Simulation summary

[PBE+U] BaSr2MnF10 [No. 63]: magnetic moment per atom = 0.21 Bohr magnetons per atom
[PBE] NdCoNi2B4 [No. 6]: magnetic moment per atom = 0.41 Bohr magnetons per atom
[r2SCAN] Sr2CoGaO5 [No. 69]: magnetic moment per atom = 0.00 Bohr magnetons per atom
[PBEsol] Pb2TiRuO6 [No. 87], +1.6% uniaxial strain along [001], other dimensions held: magnetic moment per atom = 0.20 Bohr magnetons per atom
[PBE+U] Mn3Ta2O8 [C2/c]: magnetic moment per atom = 0.00 Bohr magnetons per atom
[r2SCAN] Rb2In2V2O7 [No. 162]: magnetic moment per atom = 0.31 Bohr magnetons per atom
[r2SCAN] Sr2CrReO6 [No. 225]: magnetic moment per atom = 0.39 Bohr magnetons per atom [observed: Sr2CrReO6 (Fm-3m): saturation moment per atom = 0.129 μB (film, magnetometry)]
[r2SCAN] CaMnBi2 [No. 129], +4.5% shear strain between [110] and [001] (remark: not the ground state): magnetic moment per atom = 1.09 Bohr magnetons per atom
[PW91] MnNiAlSn [No. 216], on the lattice of MnNiGaSn: magnetic moment per atom = 0.95 Bohr magnetons per atom
[PBE] Fe2Co2PtNi [No. 38], -2% biaxial strain in the (001) plane: magnetic moment per atom = 1.67 Bohr magnetons per atom
[PBEsol] CoAg2Cu [P2/m], -0.8% biaxial strain in the (010) plane: magnetic moment per atom = 0.39 Bohr magnetons per atom
[r2SCAN] RhCo [No. 156]: magnetic moment per atom = 1.26 Bohr magnetons per atom
[r2SCAN] ScV3FeO8 [No. 36]: magnetic moment per atom = 0.18 Bohr magnetons per atom
[PBEsol] KTiSe2 [R3m]: magnetic moment per atom = 0.21 Bohr magnetons per atom
[PBEsol] Fe5Co2Ni3 [No. 10]: magnetic moment per atom = 1.74 Bohr magnetons per atom
[AM05] WCrCN [No. 119]: magnetic moment per atom = 0.45 Bohr magnetons per atom
[LDA] CoAuRuAl [No. 47], at 9 GPa: magnetic moment per atom = 0.46 Bohr magnetons per atom
[PBE+U] NaCaFeF6 [P-31c]: magnetic moment per atom = 0.56 Bohr magnetons per atom
[rev-vdW-DF2] MoCrTe4 [P-6m2]: magnetic moment per atom = 0.34 Bohr magnetons per atom
[revPBE] double perovskite Ba2CaOsO6, +0.75% biaxial strain in the (111) plane: magnetic moment per atom = 0.20 Bohr magnetons per atom
[LDA] Cr2SiO4 [No. 70], -1.5% uniaxial strain along [001]: magnetic moment per atom = 0.00 Bohr magnetons per atom
[PBEsol] CuMn2AsSe4 [No. 8], -2% biaxial strain in the (001) plane: magnetic moment per atom = 0.00 Bohr magnetons per atom
[WC] bcc Ni: magnetic moment per atom = 0.49 Bohr magnetons per atom [observed: Ni (bcc, Im-3m): saturation moment per atom = 0.52 μB (film, grown on GaAs(100), thickness up to 3.5 nm)]
[SCAN] NiAs-type CrSb, +1.2% biaxial strain in the (10-10) plane: magnetic moment per atom = 1.52 Bohr magnetons per atom
[r²SCAN+rVV10] IrCo5 [No. 38]: magnetic moment per atom = 1.62 Bohr magnetons per atom
[LDA] HfMoSe4 [No. 123]: magnetic moment per atom = 0.28 Bohr magnetons per atom
[PBE] Co3Zn2 [No. 166], spins alternating (11-20) planes: magnetic moment per atom = 0.00 Bohr magnetons per atom
[r²SCAN+rVV10] TiVO4 [No. 65], -3% uniaxial strain along [010]: magnetic moment per atom = 0.17 Bohr magnetons per atom
[PBEsol] PtCo3SnS2 [No. 166], -0.8% uniaxial strain along [0001]: magnetic moment per atom = 0.38 Bohr magnetons per atom
[PBE] Pt5Ni3 [No. 35]: magnetic moment per atom = 0.50 Bohr magnetons per atom
[r²SCAN+rVV10] Mn3O4 [No. 227], at 8 GPa: magnetic moment per atom = 0.02 Bohr magnetons per atom [observed: Mn3O4 (spinel) at ambient pressure: saturation moment per atom = 0.264 μB]
[PBE+D3(BJ)] TiMo2ReS8 [P3m1]: magnetic moment per atom = 0.05 Bohr magnetons per atom